hexagonal Li3P in P63/mmc, at 9 GPa by MACE-MPA-0 (machine-learned potential) => volume 12.5 Å³ per atom [observed: Li3P (P63/mmc) at ambient pressure: volume = 14.63 Å³/atom (167 K, diffraction)]